Calculated properties

| Formula | Symmetry | System | Method | Remark | Cell volume per atom [Å³/atom] | experiment |
|---|---|---|---|---|---|---|
| trigonal Ba2OTe | P3m1 | - | MACE-MPA-0 (machine-learned potential) | - | 40.4 | Ba2OTe (P4/nmm): volume 31.49 Å³/atom (200 K, diffraction) |
| orthorhombic intermetallic TaW4Ti3 | Cmmm | - | PET-MAD-S 1.6 (machine-learned potential) | - | 16.5 | - |
| monoclinic Ta3Nb3CN5 | Cm | - | PET-OMAD-S (machine-learned potential) | - | 10.5 | - |
| monoclinic cobalt platinum nickel silicide (CoPtNi2Si4) | Pm | - | GFN1-xTB (tight binding) | doubtful: it relaxed to a cell whose proportions differ from the given one's by over 8% | 14.0 | - |
| AgCu2Al3 | Fmm2 | -0.8% biaxial strain in the (001) plane | PET-OMat-S (machine-learned potential) | - | 15.1 | - |
| tetragonal lanthanum lead sulfide (La2PbS4) | I-42d | -2.4% biaxial strain in the (110) plane | GGA-PBEsol | - | 22.8 | - |
| tetragonal Cu4As2S | P4/mmm | - | optB88-vdW | - | 17.5 | - |
| rock-salt InTe | - | -1% biaxial strain in the (001) plane | GGA-PBE | - | 30.7 | unstrained InTe (Fm-3m): volume 29.22 Å³/atom (diffraction) |
| rhombohedral lead tin selenide (Pb4SnSe5) | R-3m | -0.5% biaxial strain in the (0001) plane | PET-OMAD-S (machine-learned potential) | - | 27.9 | - |
| Cd6S3Se2Te | P4/mmm | at 8 GPa | GGA-PBE | - | 21.0 | - |
| trigonal Ga6PAs5 | P3m1 | - | MACE-MPA-0+D3(BJ) (machine-learned potential) | - | 22.5 | - |
| cubic intermetallic PdCuAuAl | F-43m | at 5 GPa | GGA-PBEsol | - | 14.1 | - |
| monoclinic potassium sodium cobalt fluoride (KNa3Co4F12) | Pm | - | PBE+U | - | 12.7 | - |
| cubic yttrium fluoride (YF3) | Pm-3m | - | r²SCAN | - | 20.6 | YF3 (Pnma): volume 11.95 Å³/atom (diffraction) |
| orthorhombic lead tin oxide (PbSnO3) | Amm2 | - | SevenNet-0 (machine-learned potential) | - | 14.3 | PbSnO3 (Fd-3m): volume 15.39 Å³/atom (diffraction) |
| monoclinic ordered Sn0.5Si0.5O2 | P2 | - | GGA-PBEsol | - | 13.9 | - |